Task: estimate the HSE06@PBE result for ordered Ge₀.₆₂₅Si₀.₃₇₅ (P3m1, #156) (+0.5% equibiaxial strain in (0001)).
Answer: computed energy gap 0.86 eV

Task: estimate the r²SCAN result for orthorhombic CaMnO₃ (remark: not the ground state).
Answer: net spin moment 0.60 μB per atom

Q: What does PBEsol give for Pb2CGe (Cm) (-3% biaxial strain in the (100) plane, other dimensions held) (remark: doubtful)?
A: The mean density of states in a window of roughly ±0.4 eV centred on EF is 0.324 states/eV per atom and the strain energy is 16.31 meV per atom.

When FeSb2S4 (Pnma) at ambient pressure is measured, the volume is 21.65 Å³/atom (diffraction).
Q: What does LDA give for berthierite (FeSb2S4) (Pnma) (at 2 GPa)?
A: The average volume per atom is 18.3 Å3/atom.